Computed values

ordered Ga₀.₂Al₀.₈P (Cm, #8), -2% isotropic strain within the (001) plane | PBE0@PBE | theoretical smallest direct gap: 3.466 eV
YLuO₃ (P3m1, #156), -1.5% isotropic strain within the (0001) plane | PBEsol | theoretical smallest direct gap: 3.987 eV
ordered Ge₂.₅Si₀.₅N₄ (R-3m, #166) | rSCAN | theoretical smallest direct gap: 2.689 eV
GaSbSTe₂, freestanding sheet | HSE03 | theoretical smallest direct gap: 1.072 eV
HfTiSi₂O₈ (Pmmm, #47), -4.5% isotropic strain within the (010) plane | PBE | theoretical smallest direct gap: 1.386 eV
PbFCl (P6₃/mmc, #194), -0.5% strain applied along the [0001] axis | SCAN | theoretical smallest direct gap: 3.737 eV; vs experimental value: unstrained PbFCl (P4/nmm): band gap 5.2 eV (single crystal, reflection spectroscopy)
CuPt-ordered InGaP2 (R3m), -2% biaxial strain in the (0001) plane | HSE06@PBE | theoretical smallest direct gap: 1.372 eV; vs experimental value: unstrained InGaP2 (R3m): band gap 1.8 eV (spontaneously ordered sample, approximate value)
ordered In₀.₅Sc₀.₅N (P4/mmm, #123) | revPBE | theoretical smallest direct gap: 0.483 eV
SrTiO₃ (P4mm, #99) | PBE | theoretical smallest direct gap: 2.383 eV; vs experimental value: SrTiO3 (cubic perovskite, Pm-3m): smallest direct gap 3.75 eV (Γ-Γ)
anatase HfO₂ | PBE | theoretical smallest direct gap: 4.720 eV; vs experimental value: HfO2 (phase not stated): smallest direct gap 5.9 eV
MgCd₃SSe₃ (R3m, #160) | optB88-vdW | theoretical smallest direct gap: 0.869 eV
Nb₂Mo₂O₁₁ (R-3m, #166), using the V₂Mo₂O₁₁ cell parameters | LDA | theoretical smallest direct gap: 2.200 eV
K₄SrSe₂F₂ (P4/mmm, #123), under uniaxial strain of +2.4% in the [001] direction, other dimensions fixed | LDA | theoretical smallest direct gap: 1.257 eV
tetragonal ZrO₂, -1.5% isotropic strain within the (110) plane | LDA | theoretical smallest direct gap: 3.944 eV; vs experimental value: ZrO2 (tetragonal, P42/nmc): smallest direct gap 5.87 eV (film, nanostructure, 5 nm layers in Al2O3 nanolaminate, Al2O3 absorption subtracted, optical transmission and reflection)
ZrSiO4 (F-43m) | PBE0 | theoretical smallest direct gap: 7.163 eV
BN, freestanding sheet | r2SCAN | theoretical smallest direct gap: 5.429 eV
W₂MoS₅Se, freestanding sheet, -1% uniaxial strain along the shortest lattice vector | PBEsol | theoretical smallest direct gap: 1.805 eV
InGa₂Al₃N₆ (P3m1, #156) | HSE06@PBE | theoretical smallest direct gap: 2.238 eV
SnC3 (P-4m2) | PBE | theoretical smallest direct gap: 0.582 eV
ordered AlSe₀.₅S₀.₅ (P3m1, #156) | r2SCAN | theoretical smallest direct gap: 2.762 eV
Ga₂AlPAs₂ (Pm, #6), +1% isotropic strain within the (001) plane | HSE06@PBE | theoretical smallest direct gap: 1.886 eV
ordered Mg₀.₂₅Zn₀.₇₅S (P3m1, #156) | PBE | theoretical smallest direct gap: 2.139 eV; vs experimental value: Mg0.25Zn0.75S (alloy, P63mc): band gap 3.95 eV (film, 300 K, optical transmission)
rhombohedral LaGaO3 (R-3c), started as R3c | HSE06 | theoretical smallest direct gap: 5.220 eV; vs experimental value: LaGaO3 (orthorhombic perovskite, Pnma): band gap 4.4 eV
Mo4S3Se5 (P3m1), P3m1 order with 25% unlike pairs | HSE06@PBE | theoretical smallest direct gap: 1.096 eV